Mg2CdZnO4(11-20) slab [R3m], thickness t = 4.7 Å by hybrid DFT (HSE06) => ionization potential (IP) 6.18 eV
α-cristobalite germania(001) slab, thickness t = 10.8 Å by HSE06@PBE => ionization potential (IP) 9.39 eV
CaCuP [P63/mmc], (11-20) surface, 4.0 Å film by DFT (r2SCAN) => ionization potential (IP) 3.86 eV
tetragonal zirconium dioxide(100) slab, thickness t = 10.8 Å by LAK => ionization potential (IP) 6.17 eV
Zn2PBr [R3m], ultrathin sheet, 3-layer slab by revPBE+D3(BJ) (remark: doubtful) => ionization potential (IP) 4.09 eV
potassium phosphide (K3P) [P6_3/mmc], (0001)-oriented surface, thickness t = 15.2 Å by PBE+D3 => ionization potential (IP) 2.11 eV
Pb4TeSSe2(110) slab [P4mm], thickness t = 9.2 Å by DFT (r2SCAN) => ionization potential (IP) 4.40 eV
IrSbTe(100) slab [Pca2_1], thickness t = 12.8 Å by HSE06@PBE => ionization potential (IP) 5.13 eV
zinc telluride (ZnTe) [P6_422], (10-10)-oriented surface, thickness t = 13.5 Å by PBE+D3(BJ) => ionization potential (IP) 4.87 eV [lab value: ZnTe (F-43m): ionisation energy = 5.79 eV]
CdInAlO4(11-20) slab [R3m], thickness t = 6.7 Å by DFT-PBE => ionization potential (IP) 6.05 eV
w-boron nitride(10-10) slab [P6_3mc], thickness t = 11.0 Å by DFT (r2SCAN) => ionization potential (IP) 6.63 eV
CuPt-ordered InGaSb2(11-20) slab [R3m], thickness t = 4.5 Å by DFT (LDA) => ionization potential (IP) 4.90 eV
Ga3PAsSb(100) slab [Imm2], thickness t = 8.2 Å by WC => ionization potential (IP) 4.69 eV
monoclinic KO3Cl(010) slab, thickness t = 8.4 Å by PBE0@PBE => ionization potential (IP) 8.11 eV
antimony triselenide (Sb2Se3) [Pnma], ultrathin sheet, 1 monolayer by DFT (LDA) => ionization potential (IP) 5.47 eV [lab value: Sb2Se3 (orthorhombic, Pbnm setting, Pnma): ionisation energy = 5.13 eV ((100) face, XPS valence band edge and secondary electron cut-off)]
platinum(II) sulfide (PtS) [P4_2/mmc], (101)-oriented surface, thickness t = 12.2 Å by DFT-PBE => ionization potential (IP) 5.42 eV